First-principles data

| Formula | Space group | Case | Theory | Remark | Result | measured |
|---|---|---|---|---|---|---|
| ordered Hf0.25Zr0.75Se2 | #121 | - | DFT (PBEsol) | - | V/N 23.3 Å3/atom | - |
| Ba2TiSnO6 | #123 | -2.4% equibiaxial strain in (100), other strain components zero | PET-OMat-S (machine-learned potential) | - | total energy per atom referenced to zero strain 19.20 meV atom⁻¹; avg. in-plane stress (+ = tension) -9.840 GPa | - |
| rocksalt lithium chloride | - | +2% equibiaxial strain in (001), other strain components zero | r2SCAN meta-GGA | - | CBM effective mass 0.47 m_e | - |
| ordered Hf0.25Ti0.75Si0.5Ge0.5 | #6 | biaxial ε_∥ = -1.5%, (001) plane | DFT (PBEsol) | - | computed E_g 0.00 eV | - |
| TaNb2P3 | #139 | - | DFT (PBEsol) | - | electronic DOS in a window of about ±0.2 eV centered on the Fermi energy 0.765 states/eV per atom | - |
| MoReSe4 | - | 2D sheet | r2SCAN meta-GGA | - | work function φ 4.50 eV | - |
| BeCd4Se2Te3 | Cm | +2% uniaxial strain along [001] | revTPSS | - | V/N 29.9 Å3/atom | - |
| YSc2InN4 | #10 | biaxial ε_∥ = +2.25%, (001) plane | MACE-MPA-0 (machine-learned potential) | - | total energy per atom referenced to zero strain 15.42 meV atom⁻¹; avg. in-plane stress (+ = tension) 8.285 GPa | - |
| cubic GeTe | Fm-3m | - | DFT-LDA | doubtful: it includes the strain energy of another functional's geometry | ΔH_f -0.04 eV per atom | GeTe (R3m): formation enthalpy = -49.5 kJ/mol (powder, 298 K) |
| γ-indium(II) selenide | - | - | DFT-LDA | - | V/N 28.2 Å3/atom | - |
| TiNb2N3 | #71 | - | DFT (PBE) | - | computed E_g 0.00 eV | - |
| PdCd3 | Pm-3m | +3% uniaxial strain along [001] | vdW-DF2 | - | min. optical phonon freq. at Γ (imag. as negative) 47.72 cm^-1 | - |
| cubic perovskite strontium ferrate(IV) | #221 | collinear AFM, moments changing sign from one (110) plane to the next | DFT (PBEsol) | - | electronic DOS in a window of about ±0.4 eV centered on the Fermi energy 0.346 states/eV per atom; maximum spin magnetic moment on a single atom 2.851 Bohr magnetons; relative energy vs. the run started from ferromagnetic order 191.1 meV per Fe atom | SrFeO3 (perovskite, Pm-3m): ordered moment = 2.7 μB (for Fe, 77 K, helical spin structure) |
| rocksalt caesium fluoride | #225 | - | r2SCAN meta-GGA | - | m_h* (harmonic average over directions) 1.966 m_e | - |
| RbRu2Ge2 | #70 | biaxial ε_∥ = +1%, (100) plane | DFT (PBE) | - | V/N 22.4 Å3/atom | - |
| YNi2B2C | I4/mmm | -2% uniaxial strain along [001] | DFT (PBE) | - | electronic DOS in a window of about ±0.2 eV centered on the Fermi energy 0.439 states/eV per atom; total energy per atom referenced to zero strain 2.244 meV atom⁻¹; longitudinal stress in uniaxial tension (+) or compression (−) -3.328 GPa | - |
| PtNi3Ge2Si2 | #6 | - | SevenNet-0 (machine-learned potential) | - | V/N 13.7 Å3/atom | - |
| HfMoS4 | P-6m2 | - | HSE03 | - | computed E_g 0.00 eV | - |
| KB2C6 | Amm2 | +0.5% uniaxial strain along [010] | DFT (PBE) | doubtful | total energy per atom referenced to zero strain 0.194 meV atom⁻¹ | - |
| Li2Au | #140 | - | DFT-LDA | - | electronic DOS in a window of about ±0.2 eV centered on the Fermi energy 0.297 states/eV per atom | - |
| ordered W0.5Mo0.5Al5 | #149 | - | DFT (PBEsol) | doubtful: it includes the strain energy of another functional's geometry | ΔH_f -0.20 eV per atom | - |
| Ti2Ta2Ru5Al | Amm2 | +1% uniaxial strain along [001] | MACE-MPA-0 (machine-learned potential) | - | total energy per atom referenced to zero strain 1.158 meV atom⁻¹; longitudinal stress in uniaxial tension (+) or compression (−) 2.490 GPa | - |
| GeS2 (germanium disulphide) | - | 2D sheet | HSE06@PBE | - | computed minimum vertical band gap 2.829 eV | - |
| MnNi3 | Pmmm | - | DFT (PBEsol) | doubtful: it includes the strain energy of another functional's geometry | ΔH_f 0.01 eV per atom | - |